We ran GGA-PBEsol on hexagonal Ti2Zr(11-20) surface in P-6m2 (9.4 Å film) and found that its work function is 4.3 eV.
When cubic AgPb(110) surface in Pm-3m (15.5 Å film) is calculated with GGA-PBEsol, the work function is 4.1 eV.
We ran LDA on the (0001) surface of CrSi2 in P6422 (12.6 Å film) (remark: doubtful) and found that its work function is 4.5 eV. In the lab, CrSi2 (C40, P6222) shows a work function of 3.9 eV.
We ran GGA-PBEsol on cubic AlCuRu(110) surface in F-43m (9.9 Å film) and found that its work function is 3.8 eV.
We ran LDA on cubic AlCoCu(110) surface in F-43m (7.7 Å film) and found that its work function is 4.7 eV.
When orthorhombic Co2NiSi6(100) surface in Immm (5.7 Å film) is calculated with vdW-DF-cx, the work function is 4.8 eV.
We ran GGA-PBE on the (11-20) surface of MnNiSeTe in P3m1 (3.9 Å film) (remark: doubtful) and found that its work function is 4.7 eV.
When a (110) film of FePt (about 8 Å thick) is calculated with GGA-PBEsol, the work function is 5.1 eV.
We ran rev-vdW-DF2 on a 2D slab of monoclinic BiIn2SbTe6 in Cm (2 layers) (remark: doubtful) and found that its work function is 5.1 eV.
We ran GGA-PBEsol on the (11-20) surface of nickeline (NiAs) in P63/mmc (7.2 Å film) and found that its work function is 5.0 eV.
When a sheet of 1T-TiSe2 in P-3m1 (1 layer) is calculated with optB88-vdW (remark: doubtful), the work function is 5.5 eV.
When monoclinic GeSb2SnTe5(010) surface in Cm (9.3 Å film) is calculated with GGA-PBEsol, the work function is 4.6 eV.
We ran r²SCAN on a 2D slab of NbSSe (remark: doubtful) and found that its work function is 5.9 eV.
When rhombohedral IrPt(11-20) surface in R-3m (8.2 Å film) is calculated with GGA-PBEsol, the work function is 5.3 eV.
We ran GGA-PBE on the (001) surface of PtPdZn2 in Cmcm (6.1 Å film) and found that its work function is 4.6 eV.
We ran r²SCAN on the (11-20) surface of TiCrC2 in R-3m (5.9 Å film) and found that its work function is 4.0 eV.
When trigonal TaTi2W3(11-20) surface in P3m1 (6.7 Å film) is calculated with LDA, the work function is 4.5 eV.
We ran GGA-PBE on L12-ordered Fe3Pt(111) surface (8.6 Å film) and found that its work function is 4.8 eV.
When monoclinic ordered MnSi0.5Ge0.5(100) surface in P21 (13.7 Å film) is calculated with GGA-PBEsol, the work function is 4.4 eV.
We ran revPBE on the (110) surface of tetragonal CrB in I41/amd (4.1 Å film) (remark: doubtful) and found that its work function is 4.9 eV. Measurements on CrB (Cmcm) find a work function of 3.03 eV (298 K).
When the (11-20) surface of NbP in P-6m2 (10.0 Å film) is calculated with LDA, the work function is 4.3 eV.
We ran rSCAN on the (001) surface of FeSi-type RuSi in P213 (7.1 Å film) and found that its work function is 4.8 eV.
We ran GGA-PBEsol on the (110) surface of Fe3MnPtNi in P4mm (3.6 Å film) and found that its work function is 4.7 eV.
When orthorhombic MoReS2Te2(110) surface in Imm2 (5.0 Å film) is calculated with GGA-PBEsol, the work function is 4.8 eV.
When the (001) face of cubic HfTe2 (hafnium(IV) telluride) in Fd-3m (14.1 Å film) is calculated with GGA-PBEsol, the work function is 5.0 eV.
We ran GGA-PBE on the (10-10) surface of Li5Mg in P-62m (18.3 Å film) and found that its work function is 2.9 eV.
When a 2D slab of ordered ZrSnS2Te0.5Se1.5 is calculated with GGA-PBEsol (remark: doubtful), the work function is 5.6 eV.
We ran GGA-PBE on cubic Co2HgTi(110) surface in Fm-3m (4.3 Å film) and found that its work function is 4.3 eV.
We ran optB88-vdW on alpha-elemental tantalum(110) surface (4.6 Å film) and found that its work function is 5.0 eV. Experiment gives it a work function of 4.8 eV (bcc, (110) face).
When a sheet of rhombohedral graphite (C) in R-3m (4 layers) is calculated with HSE06 (remark: doubtful), the work function is 4.3 eV. Experimentally, C (graphene, P63/mmc) has a work function of 4.6 eV (monolayer).
We ran r²SCAN on orthorhombic Al2Ti(001) surface in Cmcm (5.6 Å film) and found that its work function is 4.2 eV.
We ran GGA-PBEsol on tetragonal AlCuNi(100) surface in I4mm (4.4 Å film) and found that its work function is 4.5 eV.